Computed values

C18H10Te2 (P2_1/c) was studied in vdW-DF3-opt2, where its reciprocal of the direction-averaged inverse hole effective mass equals 2.050 m_e. Within HSEsol, SnIn3Ni12 (P4/mmm) is found to have a calculated band gap of 0.00 eV. Within PBEsol, Sc4Sb2PS (P4/mmm) is found to have a density of states N(E) averaged over approximately EF ± 0.2 eV of 0.280 states/eV per atom, a VRH shear modulus G of 50.36 GPa, a VRH-averaged elastic modulus E of 126.1 GPa, an elastic stiffness coefficient c11 of 198.9 GPa, an elastic stiffness coefficient c12 of 26.68 GPa and an elastic stiffness coefficient c13 of 28.21 GPa. Within PET-OMat-S (machine-learned potential), InPd2Hf (P4/mmm) ([100] axis strained uniaxially by +0.75%) (remark: without LO-TO splitting) is found to have a top zone-centre optical mode of 150 cm-1. NbHf3O8 (Cmmm) was studied in r²SCAN, where its mass density equals 9.813 g/cm^3, its nearest-neighbor distance averaged over all atoms equals 2.174 angstrom, its cell length a equals 7.140 angstrom, its unit cell dimension b equals 10.06 angstrom, its lattice parameter c equals 3.562 angstrom and its average of the 8 shortest interatomic distances from the Nb site equals 2.169 angstrom. Within LAK, GaMnRh2 (Fm-3m) (lattice parameters set to Co2MnGa values) is found to have a density of states N(E) averaged over approximately EF ± 0.2 eV of 0.461 states/eV per atom, a mean carrier speed at the Fermi energy of 3.060 10⁵ m/s, a DOS spin polarization near EF of 78.01 % and a largest on-site spin moment of 3.486 Bohr magnetons. Within HSE06, VBiCl6 (R-3) ([0001] axis strained uniaxially by -1%) is found to have a magnetization M of 0.25 Bohr magnetons per atom. zinc blende MgTe ([111] axis strained uniaxially by -1.5%) was studied in PBEsol, where its onset of the high-absorption region (α ≥ 10/μm) equals 3.440 eV, its power reflection coefficient at 589 nm equals 21.62 %, its refractive index n (λ = 589 nm) equals 2.739, its 589 nm extinction coefficient equals 0.001, its refractive index n (λ = 193 nm) equals 1.412 and its 193 nm extinction coefficient equals 2.495. Within PET-OMAD-S (machine-learned potential), TlHgKCl6 (P312) is found to have a VRH shear modulus G of 3.09 GPa, a VRH-averaged elastic modulus E of 8.64 GPa, an elastic stiffness coefficient c11 of 29.59 GPa, an elastic stiffness coefficient c12 of 20.47 GPa, an elastic stiffness coefficient c13 of 10.34 GPa and an elastic stiffness coefficient c33 of 11.51 GPa. Mo4Ru2Nb3 (P-3m1) was studied in MACE-MPA-0 (machine-learned potential), where its lowest q = 0 optical phonon frequency ν_opt (minus sign if imaginary) equals 99.70 cm-1. PtCoBa2N (P4/mmm) (under 2 GPa pressure) was studied in PBEsol, where its magnetization M equals 0.00 Bohr magnetons per atom. zinc-blende MgSe (F-43m) (+3.38% shear strain between [001] and [110]) was studied in HSE06, where its electron band mass equals 0.20 m_e. AlGaSe2 (Cm) was studied in PET-OMAD-S+D3(BJ) (machine-learned potential) (remark: without LO-TO splitting), where its top zone-centre optical mode equals 396 cm-1. Experiment gives unstrained V3Ge (Pm-3n) a volume of 13.55 Å³/atom (diffraction). A15 V3Ge (Pm-3n) (+0.5% uniaxial strain along [110]) was studied in r²SCAN, where its atomic volume equals 13.3 Å³/atom. InScY6N8 (P2/m) (under biaxial strain of -1% in the (100) plane) was studied in PET-MAD-S 1.6 (machine-learned potential), where its atomic volume equals 13.8 Å³/atom. Within rev-vdW-DF2, ZnAs2F12 (P-1) is found to have an electron band mass of 0.78 m_e.